Calculated properties

* Ca4Zn in I4/mmm, on the lattice of Sr4Zn: GGA-PBEsol (remark: without LO-TO splitting) maximum zone-center phonon frequency (no LO-TO splitting) 127 cm-1
* Ni3ZnAl2 in P4/mmm: HSE (remark: without LO-TO splitting) maximum zone-center phonon frequency (no LO-TO splitting) 340 cm-1
* La2CSe in P63/mmc: GGA-PBEsol (remark: without LO-TO splitting) maximum zone-center phonon frequency (no LO-TO splitting) 439 cm-1
* ordered Mg0.2Zn0.8Te in R-3m, No. 166: SevenNet-0 (machine-learned potential) (remark: without LO-TO splitting) maximum zone-center phonon frequency (no LO-TO splitting) 215 cm-1
* As1 Au1 Ge1 in R3m, No. 160: PET-OMat-S (machine-learned potential) (remark: without LO-TO splitting) maximum zone-center phonon frequency (no LO-TO splitting) 307 cm-1
* Pb6 S2 Se1 Te3 in C2/m, No. 12: GGA-PBEsol (remark: without LO-TO splitting) maximum zone-center phonon frequency (no LO-TO splitting) 159 cm-1
* O1 Se3 Sr4 in R-3m, No. 166: r²SCAN (remark: without LO-TO splitting) maximum zone-center phonon frequency (no LO-TO splitting) 306 cm-1
* Be1 Mn3 Se4 in R3m, No. 160: PET-OMat-S (machine-learned potential) (remark: not the ground state; without LO-TO splitting) maximum zone-center phonon frequency (no LO-TO splitting) 492 cm-1
* Pt2AgGa in P4/mmm: GGA-PBEsol (remark: without LO-TO splitting) maximum zone-center phonon frequency (no LO-TO splitting) 226 cm-1
* Ag1 Bi1 Cd1 in C2/m, No. 12: GGA-PBEsol (remark: without LO-TO splitting) maximum zone-center phonon frequency (no LO-TO splitting) 141 cm-1
* Co1 Mn1 in Pm-3m, No. 221: HSE (remark: doubtful; without LO-TO splitting) maximum zone-center phonon frequency (no LO-TO splitting) 249 cm-1
* niobium arsenide (NbAs) in I4_1md, No. 109, +2% biaxial strain in the (110) plane, other dimensions held: vdW-DF3-opt2 (remark: without LO-TO splitting) maximum zone-center phonon frequency (no LO-TO splitting) 257 cm-1; vs observed: NbAs (I41md): highest zone-centre phonon 268 cm⁻¹ (at room temperature, by Raman spectroscopy, on a single crystal)
* ordered Mg0.25Cd0.5Hg0.25S in Amm2, No. 38: PET-OMat-S+D3(BJ) (machine-learned potential) (remark: without LO-TO splitting) maximum zone-center phonon frequency (no LO-TO splitting) 334 cm-1
* Ag3 Nb1 S2 Se1 Te1 in Cm, No. 8, +2% biaxial strain in the (001) plane: r²SCAN (remark: without LO-TO splitting) maximum zone-center phonon frequency (no LO-TO splitting) 393 cm-1
* Pt1 Ru1 Sc2 in P4/mmm, No. 123, +3% biaxial strain in the (100) plane, other dimensions held: PET-OMAD-S (machine-learned potential) (remark: without LO-TO splitting) maximum zone-center phonon frequency (no LO-TO splitting) 305 cm-1
* Au1 Pt6 Sb1 in Fm-3m, No. 225: HISS (remark: without LO-TO splitting) maximum zone-center phonon frequency (no LO-TO splitting) 187 cm-1
* La4 Pt1 in P2/m, No. 10: PET-OMat-S (machine-learned potential) (remark: without LO-TO splitting) maximum zone-center phonon frequency (no LO-TO splitting) 129 cm-1
* Ag1 Li1 Si2 Sr1 in I-4m2, No. 119: GGA-PBEsol (remark: without LO-TO splitting) maximum zone-center phonon frequency (no LO-TO splitting) 407 cm-1
* Al1 Bi1 O3 in C2/m, No. 12: SevenNet-0 (machine-learned potential) (remark: without LO-TO splitting) maximum zone-center phonon frequency (no LO-TO splitting) 605 cm-1
* Nb3 S5 Se1 in R3, No. 146: r²SCAN+D3(BJ) (remark: without LO-TO splitting) maximum zone-center phonon frequency (no LO-TO splitting) 393 cm-1
* InAl3As2Sb2 in R3m, +1.5% biaxial strain in the (0001) plane: GGA-PBEsol (remark: without LO-TO splitting) maximum zone-center phonon frequency (no LO-TO splitting) 354 cm-1
* chalcopyrite CuInS2 in I-42d: r²SCAN (remark: without LO-TO splitting) maximum zone-center phonon frequency (no LO-TO splitting) 319 cm-1; vs observed: highest zone-centre phonon 328 cm⁻¹ (infrared spectroscopy)
* ordered Sn0.3Ge0.1Si0.6 in R3m, No. 160: r²SCAN (remark: without LO-TO splitting) maximum zone-center phonon frequency (no LO-TO splitting) 465 cm-1
* ordered In0.6Ga0.4P0.6Sb0.4 in R3m, No. 160, +2% uniaxial strain along [1-100]: GGA-PBEsol (remark: without LO-TO splitting) maximum zone-center phonon frequency (no LO-TO splitting) 340 cm-1
* F2 Pt1 Te1 in P2_1/m, No. 11: r²SCAN+rVV10 (remark: without LO-TO splitting) maximum zone-center phonon frequency (no LO-TO splitting) 393 cm-1
* Cl4 Cs2 Sr1 in I4/mmm, No. 139: HSE (remark: without LO-TO splitting) maximum zone-center phonon frequency (no LO-TO splitting) 241 cm-1
* Ag1 Hf1 Pd1 in P4/nmm, No. 129: r²SCAN (remark: without LO-TO splitting) maximum zone-center phonon frequency (no LO-TO splitting) 168 cm-1
* Al1 Cu1 Ga2 Ge2 Sc3 in Amm2, No. 38: GGA-PBEsol (remark: without LO-TO splitting) maximum zone-center phonon frequency (no LO-TO splitting) 314 cm-1
* Be1 Cd4 Se1 Te4 in I-4m2, No. 119: GGA-PBEsol (remark: without LO-TO splitting) maximum zone-center phonon frequency (no LO-TO splitting) 425 cm-1
* ordered Cd0.4Zn0.6Te in I-4m2, No. 119, +2.4% shear strain between [100] and [001]: r²SCAN (remark: without LO-TO splitting) maximum zone-center phonon frequency (no LO-TO splitting) 189 cm-1
* Pd4 Ta1 in I4/m, No. 87: GGA-PBEsol (remark: without LO-TO splitting) maximum zone-center phonon frequency (no LO-TO splitting) 205 cm-1
* Ti1 W3 in Pm-3n, No. 223: r²SCAN (remark: without LO-TO splitting) maximum zone-center phonon frequency (no LO-TO splitting) 291 cm-1